r2SCAN+rVV10 gives ScMgIn (P-62m) a ρ of 4.51 g/cm³, a formation energy with respect to competing phases of 23 meV atom⁻¹, a cohesive energy per atom of 3.26 eV atom⁻¹ and a D(EF) of 0.17 per eV per atom.
Meep, on r2SCAN gives Y6Ir2O (P2_1/c) a 365 nm extinction ratio as a wire-grid polarizer of 22.5 dB and a wire grid polarizer transmission (365 nm) of 65 %.
DFT-r2SCAN predicts that Al2SbAs (I-42d) (temperature: 300) has a lattice thermal conductivity along the most conductive direction at 300 K (BTE, r2SCAN) of 44.94 W/m-K, a Tr(κL)/3 of the isotopically pure material at 300 K (BTE, r2SCAN functional) of 44.58 W/m-K, a τ_4ph⁻¹/τ_tot⁻¹ for heat-carrying modes (r2SCAN-BTE, T = 300 K) of 15.1 %, a κ-weighted median phonon MFP (r2SCAN, BTE, 300 K) of 391.0 nm, a κL along a at 300 K (BTE, r2SCAN) of 44.94 W/m-K and a b-axis lattice thermal conductivity at 300 K from the Boltzmann transport equation with r2SCAN of 44.94 W/m-K.
DFT-r2SCAN gives CoSn (P6/mmm) a computed VBM–CBM gap of 0.0 eV. When CoSn (P6/mmm) is measured, the band gap is 0 eV (metallic, no gap).